InVC2 [Cm, monoclinic], at a (11-20) biaxial strain of +1.5%, indices referred to the ordered structure's axes by DFT (PBEsol) → unit-cell parameter a 5.984 angstrom, b 3.358 angstrom, unit-cell edge length c 5.863 angstrom
IrRuO4 [Cmmm, orthorhombic] by DFT (PBE) → average bond length from Ir to its 6 closest atoms 2.000 angstrom
Na3HF2 [C2/m, monoclinic], (100) slab, 5.0 Å thick layer by DFT (PBE) → electron affinity χ 1.08 eV
rhombohedral Sb by DFT (PBE) (remark: doubtful) → density of electronic states g(E) within roughly 0.4 eV on either side of the Fermi level 0.165 states/eV per atom
delafossite CuYO2 [R-3m, rhombohedral], Cd(Cu) center, dopant: Cd, 14.3% by DFT (r2SCAN) → computed width of the largest electronic gap close to EF 1.391 eV, computed occupied-unoccupied gap 0.053 eV [experiment: undoped CuYO2 (phase not stated): optical gap 3.5 eV]
Co2PtPd [Pmmm, orthorhombic] by PET-OMat-S (machine-learned potential) → incompressibility 149 GPa
PbHgSe2 [R3m, rhombohedral] by rev-vdW-DF2 → conduction-band effective mass 0.73 m_0
Ba3Al2Si2 [Immm, orthorhombic], (010) slab, 12.8 Å thick layer by DFT (r2SCAN) (remark: doubtful: it includes the strain energy of another functional's geometry) → γ_surf 0.82 J m⁻²
L10 PdNi [P4/mmm, tetragonal], (110) slab, 7.5 Å thick layer by DFT (PBEsol) → magnetic moment per atom 0.57 Bohr magnetons per atom
CdMg3O4 [Pm, monoclinic] by DFT (PBEsol) → D_calc 4.011 g/cc, average nearest-neighbour interatomic distance 1.993 angstrom, unit-cell parameter a 5.293 angstrom, b 3.333 angstrom, unit-cell edge length c 5.852 angstrom, β angle of the conventional unit cell 90.36 deg
MgHgS2 [P-4m2], neutral Mg interstitial, 32-atom cell, from the pure elements by DFT (PBE) → defect formation enthalpy ΔHf 0.33 eV
CdBiO2Cl [P21/m, monoclinic], 2D sheet, 1 layer thick by DFT-LDA → electron affinity χ 4.08 eV
ScGaN2 [P3m1, trigonal], (11-20) slab, 10.1 Å thick layer by DFT (PBEsol) → ionization potential (IP) 4.40 eV
Rb12IClBr10 [C2/m] by HSE06@PBE → computed energy gap 4.78 eV
NaBiSSe [R3m, rhombohedral], (11-20) slab, 4.1 Å thick layer by DFT (PBEsol) → γ_surf 0.32 J m⁻²
ZrSiC2 [P63mc] by DFT (PBE) (remark: doubtful: it includes the strain energy of another functional's geometry) → ΔHf 0.00 eV atom⁻¹
alpha-Ge, (110) slab, 8.0 Å thick hydrogen-passivated film by PBE+D3(BJ) → computed Eg^dir 1.253 eV
Si2N2O [Cmc21, orthorhombic] by DFT (PBE) → unit-cell parameter a 8.966 angstrom, b 5.548 angstrom, unit-cell edge length c 4.896 angstrom [experiment: a = 8.843, b = 5.473, c = 4.835 Å (on the paper's own axes)]
1T-TaS2 [P-3m1, trigonal], 2D sheet, 3-layer by DFT (r2SCAN) → density of electronic states g(E) within roughly 0.2 eV on either side of the Fermi level 0.517 states/eV per atom
FeNiB2 [Pmc21, orthorhombic], (010) slab, 7.8 Å thick layer by MACE-MPA-0 (machine-learned potential) → γ_surf 2.29 J m⁻²
Ga5Sb2P2As [Pm, monoclinic] by DFT (PBEsol) → average bond length from P to its 4 closest atoms 2.406 angstrom, average bond length from Sb to its 4 closest atoms 2.589 angstrom
GaBAs2 [P3m1, trigonal], (11-20) slab, 9.3 Å thick layer by PET-OMat-S (machine-learned potential) → γ_surf 0.27 J m⁻²
alpha-ThSi2-type SrSi2 by PET-OMat-S (machine-learned potential) → ΔHf -0.37 eV atom⁻¹ [experiment: formation enthalpy -120.9 kJ/mol (298 K, Knudsen effusion mass spectrometry and weight loss)]
VSn2S3Se3 [Cm, monoclinic] by r2SCAN+rVV10 → density of electronic states g(E) within roughly 0.2 eV on either side of the Fermi level 0.272 states/eV per atom, spin polarisation of the electronic states near the Fermi level 70.02 %, largest local magnetic moment (spin contribution) 1.294 μB
WMoS2Te2 [P-6m2], neutral S vacancy, 24-atom cell by HSEsol (remark: doubtful: the moment doesn't fit the electron count, so bands are partly filled on this k-mesh) → computed occupied-unoccupied gap 0.000 eV, total spin magnetic moment of the cell 1.5 μB, largest local magnetic moment (spin contribution) 0.418 μB
NaLiTaNbO6 [C2, monoclinic] by HSE06@PBE → computed energy gap 5.93 eV
MnP-type PdGe [Pnma, orthorhombic], (010) slab, 7.2 Å thick layer by DFT (PBEsol) → workfunction 4.59 eV
V4GeS8 [I-4m2, tetragonal] by DFT (PBE) → density of electronic states g(E) within roughly 0.4 eV on either side of the Fermi level 0.466 states/eV per atom, spin polarisation of the electronic states near the Fermi level -22.53 %, largest local magnetic moment (spin contribution) 0.968 μB [experiment: V4GeS8 (F-43m): ordered moment 0.5 μB (for V, neutron diffraction)]
KNaTaNbO6 [Pmmm], Sn substituting for Nb, 1 in 4 by PET-OMat-S+D3(BJ) (machine-learned potential) → substitution energy 4.47 eV
TaN, film with its surfaces parallel to the (10-10) planes, slab thickness of about 8 Å by DFT (PBEsol) → workfunction 4.38 eV
RuCoAl2 [P4/mmm, tetragonal], (110) slab, 4.1 Å thick layer by DFT (PBEsol) → average nearest-neighbour interatomic distance 2.437 angstrom, extent of the slab's atomic coordinates along the surface normal 2.265 angstrom, minimum atomic pair distance r_min 2.414 angstrom
In3Al2P2As3 [Cm, monoclinic] by SevenNet-l3i5 (machine-learned potential) → incompressibility 59 GPa